1. perovskite gadolinium scandate: PBE+U largest single-site spin moment (m<sub>max</sub>) 6.840 μB
2. PtNi<sub>2</sub>CoAl<sub>2</sub> (P4mm, #99): WC net spin moment 0.23 μB/atom
3. W<sub>2</sub>As<sub>3</sub> (C2/m, #12), +0.8% uniaxial strain along [100]: r²SCAN+rVV10 calculated energy gap 0.00 eV; vs observed: unstrained W2As3 (C2/m): band gap 0 eV (metallic, no gap)
4. HgZnTe2 (P-4m2), on the lattice of CdZnTe2: MACE-MPA-0+D3(BJ) (machine-learned potential) (remark: without LO-TO splitting) highest phonon wavenumber at q = 0 (without LO–TO splitting) 168 cm⁻¹
5. tungsten disilicide (P6/mmm, #191): LDA density of states N(E) averaged over approximately E<sub>F</sub> ± 0.2 eV 0.419 states/eV per atom, mean Fermi velocity ⟨v<sub>F</sub>⟩ 8.042 10⁵ m/s, total energy with respect to the P6222 structure 635.7 meV/atom
6. face-centered cubic titanium: PBE volume per atom 17.5 Å3/atom; vs observed: Ti (P63/mmc): volume 17.66 Å³/atom (diffraction)
7. GaAlNP (P3m1, #156), at 1.5 GPa: PBEsol0 (remark: doubtful: the run may have ended in a false, metastable or unconverged electronic or spin state) calculated energy gap 0.80 eV
8. tin(IV) bromide (P2<sub>1</sub>/c, #14), at 2 GPa: HSE06@PBE calculated lowest direct bandgap 3.400 eV
9. GeScSb3Te7 (P3m1): rev-vdW-DF2 volume per atom 31.1 Å3/atom
10. α-sodium hydroxide (Cmcm, #63), +4.5% biaxial strain in the (001) plane, other dimensions held: GW (G₀W₀@PBE) calculated lowest direct bandgap 5.560 eV
11. Fe<sub>7</sub>Rh<sub>4</sub>Ni<sub>3</sub> (Pm, #6): PBEsol ρ<sub>calc</sub> 9.853 g/cm³, mean nearest-neighbour distance 2.499 Å, lattice constant a 5.741 Å, unit-cell parameter b 3.574 Å, unit-cell edge length c 8.120 Å, lattice parameter β (conventional cell) 98.15 °
12. GeSi<sub>3</sub> (Imm2, #44), +0.5% biaxial strain in the (010) plane: Tersoff (force field) volume per atom 20.8 Å3/atom